According to DFT-PBEsol, LaAl4AgS8 in R3m has a Debye temperature from elastic constants of 385.1 K.
According to DFT-PBEsol, HfAg2Au in I4/mmm has a Debye temperature from elastic constants of 230.0 K.
According to DFT (r2SCAN), BaSrIr4Ge4 in Cmmm has a Debye temperature from elastic constants of 285.6 K.
According to PET-OMat-S (machine-learned potential), InGaAl3N5 in Imm2 has a Debye temperature from elastic constants of 666.6 K.
At the LC-ωPBE level, Ga2TeSSe in Cc shows a Debye temperature from elastic constants of 230.9 K.
At the DFT-PBEsol level, BaPb3Se4 in Cmmm shows a Debye temperature from elastic constants of 197.5 K.
At the DFT-PBEsol level, RbNaZn2Sb2 in P-3m1 shows a Debye temperature from elastic constants of 220.6 K.
At the DFT-PBEsol level, TaMoGa in I4mm shows a Debye temperature from elastic constants of 384.7 K.
According to DFT-PBEsol, RbBrCl2 in R-3m has a Debye temperature from elastic constants of 144.3 K.
According to DFT-PBEsol, Ca2RhNiZn in Imm2 has a Debye temperature from elastic constants of 311.6 K.
At the DFT-PBEsol level, LaCN2I in P21/m shows a Debye temperature from elastic constants of 327.4 K.
According to DFT-PBEsol, Hf2InN in R-3m has a Debye temperature from elastic constants of 342.0 K.
At the DFT-PBEsol level, CaLaSe2 in P4/mmm shows a Debye temperature from elastic constants of 292.4 K.
At the PET-OMAD-S (machine-learned potential) level, gold in R-3m shows a Debye temperature from elastic constants of 145.0 K. Experimentally, Au (phase not stated) has a Debye temperature of 173 K (120 K, calorimetric, fitted to entropy at T).
According to DFT (r2SCAN), Sc2AsSe in P4/mmm has a Debye temperature from elastic constants of 421.2 K.
According to PET-OMat-S (machine-learned potential), InAlPSb in Pmc2_1 has a Debye temperature from elastic constants of 278.6 K.
According to DFT-PBEsol, InAl3O6 in R-3 has a Debye temperature from elastic constants of 721.8 K.
At the DFT-PBEsol level, Ca3YLu2Ir6 in Cmmm shows a Debye temperature from elastic constants of 251.2 K.
At the DFT-PBEsol level, PtPdSn in C2/m shows a Debye temperature from elastic constants of 219.8 K.
According to MACE-MPA-0 (machine-learned potential), Ba2PbSrO4 in Cmmm has a Debye temperature from elastic constants of 296.5 K.
At the DFT-PBEsol level, Sn4HgPbS2Te4 in Cm shows a Debye temperature from elastic constants of 158.0 K.
According to DFT-PBEsol, MgAu2SiSe4 in Pmn2_1 has a Debye temperature from elastic constants of 159.8 K.
At the PET-MAD-S 1.6 (machine-learned potential) level, Cu2CdGeTe2Se2 in Fmm2 shows a Debye temperature from elastic constants of 211.1 K.
At the DFT (r2SCAN) level, zirconium(IV) telluride in C2/m shows a Debye temperature from elastic constants of 213.6 K.
According to DFT (r2SCAN), Ga2Te3 in Imm2 has a Debye temperature from elastic constants of 184.4 K. Experiment gives Ga2Te3 (zinc-blende, F-43m) a Debye temperature of 245 K (polycrystal, from elastic constants, sound velocities).
According to DFT-PBEsol, Ga3BN2P2 in P-4m2 has a Debye temperature from elastic constants of 607.4 K.
At the hybrid DFT (HSE06) level, FrScS2 in P6_3/mmc shows a Debye temperature from elastic constants of 265.2 K.
According to hybrid DFT (HSE06), ZrIrGe in P-6m2 has a Debye temperature from elastic constants of 369.8 K. Measurements on ZrIrGe (Pnma) find a Debye temperature of 374 K (polycrystal, calorimetric, T^3 term of low-temperature specific heat).
According to hybrid DFT (HSE06), KLiMgTe2 in P3m1 has a Debye temperature from elastic constants of 209.7 K.
At the DFT-PBEsol level, HfTaVSi6 in P2 shows a Debye temperature from elastic constants of 577.2 K.
At the DFT-PBEsol level, K2LiAgThO4 in Cm shows a Debye temperature from elastic constants of 230.7 K.
At the DFT-PBEsol level, MgZrSiO5 in Cc shows a Debye temperature from elastic constants of 567.7 K.